Q: What does PBE+D3 give for hexagonal Fe<sub>2</sub>(SeO<sub>3</sub>)<sub>3</sub> (ferric selenite) (P6<sub>3</sub>/m, no. 176) (remark: D3 may have made this false; in its own antiferromagnetic order)?
A: The magnetic moment per atom is 0.00 Bohr magnetons per atom.

Task: estimate the optB88-vdW result for cryolite (trisodium hexafluoroaluminate).
Answer: atomic volume 11.8 Å3/atom
Experiment gives Na3AlF6 (P21/c) a volume of 11.75 Å³/atom (diffraction).

Task: estimate the HSEsol result for tetragonal LaAgSb<sub>2</sub> (P4/nmm, no. 129).
Answer: heat of formation -0.90 eV/atom

Task: estimate the r2SCAN+rVV10 result for 211 MAX phase chromium aluminum carbide.
Answer: lattice constant a 2.845 Å and lattice constant c 12.768 Å
As measured, it has a = 2.86, c = 12.8 Å.

Q: What does RPBE give for cubic indium(III) arsenide (F-43m, no. 216)?
A: The TO phonon frequency at Γ is 193 cm^-1.
As measured, InAs (F-43m) has a zone-centre TO phonon of 6.57 THz (cubic).

Q: What does optB86b-vdW give for EuCdGeS4 (Ama2)?
A: The atomic volume is 23.3 Å3/atom.

Q: What does RPBE give for half-Heusler titanium nickel tin (F-43m, no. 216)?
A: The atomic volume is 18.0 Å3/atom.
In experiments on TiNiSn (F-43m), the volume is 17.44 Å³/atom (diffraction).

Q: What does r2SCAN+D4 give for Heusler Ru<sub>2</sub>MnGa (Fm-3m, no. 225) (remark: in its own antiferromagnetic order)?
A: The magnetic moment per atom is 0.00 Bohr magnetons per atom.